Computed values

SbPO5 [P4/nmm]
functional: DFT-r2SCAN
mean electronic dielectric constant ε_∞: 3.300
long-wavelength refractive index n_∞ averaged over polarisation directions: 1.817
n_e − n_o: -0.011

ZrTiSnSe6 [P3m1]
functional: HSE06+D3(BJ)
enthalpy of formation: -1.07 eV atom⁻¹

Ge2Si3C2 [R3m]
functional: DFT-r2SCAN
enthalpy of formation: 0.39 eV atom⁻¹

Mn2LaGe2N [Cmmm], (001) plane strained biaxially by -1%
functional: PBEsol+DMFT
maximum long-time d-shell magnetic moment in the paramagnetic phase: 2.260 μ_B
largest instantaneous d-electron local moment: 2.771 μ_B

Ni2BaP2 [I4/mmm], 3 GPa
functional: DFT-PBEsol
density of states within about 0.2 eV of the Fermi energy: 0.727 states/eV per atom

MoNb5 [Cmmm]
functional: LDA (VWN)
density of states within about 0.2 eV of the Fermi energy: 1.267 states/eV per atom

ZrMg2N2 [P-3m1], under uniaxial strain of -1% in the [0001] direction
functional: DFT-PBEsol
remark: without LO-TO splitting
maximum zone-center phonon frequency (no LO-TO splitting): 483 cm⁻¹

BaAg2S2 [P-3m1]
functional: revTPSS
V/N: 23.7 Å3/atom
experimental value: volume 23.97 Å³/atom (diffraction)

Sn3TiS8 [P2/m]
functional: r2SCAN+rVV10
m_h* (harmonic average over directions): 0.885 m0
VRH shear modulus G: 22.45 GPa
VRH-averaged elastic modulus E: 55.73 GPa
polycrystalline Poisson's ratio ν (Hill average): 0.241

ferroelectric LiNbO3 [R3c], +1.2% uniaxial strain along [0001]
functional: DFT-HSE06
calculated energy band gap: 5.03 eV
experimental value: unstrained LiNbO3 (R3c): band gap 4.0 eV (approximate)

Ta6CN5 [R32]
functional: DFT-PBEsol
remark: without LO-TO splitting
maximum zone-center phonon frequency (no LO-TO splitting): 701 cm⁻¹

AuScGe [F-43m], under uniaxial strain of +0.8% in the [111] direction
functional: DFT-r2SCAN
E_strained − E_unstrained: 0.565 meV atom⁻¹
uniaxial stress σ (positive in tension): 1.230 GPa